[DFT (PBEsol)] rock-salt YN, +3% axial strain along [001] at fixed cross-section (remark: without LO-TO splitting): highest zone-center phonon = 205 cm⁻¹
[HSE06 hybrid DFT] LiScSTe (space group P3m1, no. 156), fixed LiLuSTe cell (remark: without LO-TO splitting): highest zone-center phonon = 344 cm⁻¹
[HSE06 hybrid DFT] CaAuCd3 (space group I4mm) (remark: without LO-TO splitting): highest zone-center phonon = 156 cm⁻¹
[DFT (PBEsol)] 6H-SiC, pressurized to 5 GPa (remark: without LO-TO splitting): highest zone-center phonon = 953 cm⁻¹; vs expt.: SiC (3-layer polytype, F-43m) at ambient pressure: highest zone-centre phonon = 795 cm⁻¹ (Raman)
[DFT-LDA] K2LiAlH6 (space group Fm-3m), at 3 GPa (remark: without LO-TO splitting): highest zone-center phonon = 1574 cm⁻¹
[HSE06 hybrid DFT] SrNiAuGa (space group R3m, no. 160) (remark: without LO-TO splitting): highest zone-center phonon = 202 cm⁻¹
[r2SCAN meta-GGA] Fr2CsK3I6 (space group C2/m, no. 12) (remark: without LO-TO splitting): highest zone-center phonon = 105 cm⁻¹
[r2SCAN meta-GGA] K3VO4 (space group I-42m, no. 121) (remark: without LO-TO splitting): highest zone-center phonon = 830 cm⁻¹